Computed values

| Crystal | Space group | Case | Method | Remark | Result | experiment |
|---|---|---|---|---|---|---|
| wurtzite beryllium monoxide | - | phosphorus at the oxygen position, x_P = 4.17% | r2SCAN0 | - | theoretical widest gap near the Fermi level 5.694 eV; theoretical gap between filled and empty levels 0.000 eV; net spin moment of the cell 1 μB; largest spin moment on one atom 0.355 μB | undoped BeO (P63mc): band gap 10.5 eV |
| CoPdNi3 | R3m, #160 | (11-20) surface plane, t_film = 5.1 Å | PBEsol | - | density of states within about 0.2 eV of the Fermi level 1.538 states/eV per atom; spin polarisation near the Fermi level -80.01 %; largest spin moment on one atom 1.958 μB | - |
| Cr5Fe3 | Cmmm, #65 | (010) surface plane, t_film = 5.9 Å | SevenNet-l3i5 (machine-learned potential) | - | surface energy 3.54 J/m² | - |
| K2CuNiF6 | I4/mmm, #139 | barium at the potassium position, sublattice concentration 1/6 | r2SCAN | doubtful: the cells may be in different spin or electronic states, so their differences needn't come from the stated change | substitution energy -2.62 eV | - |
| Zr3PdAu2Zn3 | P-62m | - | r2SCAN | - | density of states within about 0.4 eV of the Fermi level 0.634 states/eV per atom | - |
| GdBi2O4Cl | P4/mmm, #123 | (001) biaxial strain, ε_∥ = -3% | DD-r2SCANH | - | theoretical widest gap near the Fermi level 3.181 eV; theoretical gap between filled and empty levels 3.181 eV; largest spin moment on one atom 6.902 μB | unstrained GdBi2O4Cl (P4/mmm): band gap 2.34 eV (powder, diffuse reflectance) |
| ZrTiV2N4 | R-3m, #166 | - | OFR2 | - | density of states within about 0.4 eV of the Fermi level 0.653 states/eV per atom | - |
| Sc3Se2S | Immm, #71 | (001) surface plane, t_film = 22.8 Å | r2SCAN+SOC | - | theoretical band gap 0.00 eV | - |
| Sc4Zr3TiCo8 | Pm-3m, #221 | - | r2SCAN | doubtful | energy of mixing from ScTiCo2 and ScZrCo2 in the Fm-3m structure 7.135 meV/atom; Poisson's ratio (Hill average) 0.244; longitudinal speed of sound in a polycrystal 5.860 km/s; transverse speed of sound in a polycrystal 3.408 km/s; elastic Debye temperature 450.6 K | - |
| Ni5Cu | P4/mmm, #123 | (101) surface plane, t_film = 7.2 Å | HSE06 | - | magnetic moment 0.72 μB per atom | - |
| LaMnTiGe2 | I-4m2, #119 | - | PBEsol | - | lattice constant a 4.066 Å; lattice constant c 11.35 Å; density 6.851 g/cm³; mean distance to the nearest neighbour 2.661 Å; shortest distance between two atoms 2.534 Å | - |
| Sr4In2Ga | R-3m, #166 | (10-11) surface plane, t_film = 14.3 Å | BEEF-vdW | - | density of states within about 0.2 eV of the Fermi level 1.026 states/eV per atom | - |